First-principles data

According to DFT (r2SCAN), interstitial He in Ti2S (Pnnm) has an Eb of one added He atom of -2.50 eV, an effective volume of one added helium atom of 6.7 Å^3 and a change in total magnetic moment of the cell on adding one He atom of 0.00 μB.
According to r2SCAN+rVV10, orthorhombic Ta4SiTe4 (Pbam, No. 55) has a density ρ of 8.90 g/cc, an energy relative to the most stable decomposition products of -76 meV per atom, an E_coh of 5.93 eV per atom and a DOS(EF) of 0.08 per eV per atom.
At the DFT (r2SCAN) level, a tetragonal AlMn6Si(112) slab (P4/mmm, No. 123) shows a γ_surf of 1.76 J/m^2.
When TlI (Cmcm) is measured, the band gap is 2.87 eV (single crystal, 2 K, polarised reflectance). At the r2SCAN+rVV10 level, cubic TlI (Fm-3m, No. 225) shows a theoretical Eg of 2.28 eV.
According to DFT (r2SCAN), orthorhombic Ni6WNb (Pmm2, No. 25) has a volume per atom of 11.8 Å3/atom.
Experimentally, Pt2Te3 (R-3m) has a volume of 23.54 Å³/atom (diffraction). At the DFT (r2SCAN) level, Pt2Te3 (R-3m) shows a volume per atom of 24.8 Å3/atom.
At the hybrid DFT (HSE06) level, cubic ordered Mg0.75Cd0.25S (P-43m, No. 215) shows a theoretical smallest direct band-gap energy Eg,dir of 3.77 eV and a theoretical Eg (with SOC) of 3.74 eV.
At the DFT (r2SCAN) level, tetragonal Ag6GeO8Se (I41/amd, No. 141) shows a volume per atom of 14.4 Å3/atom.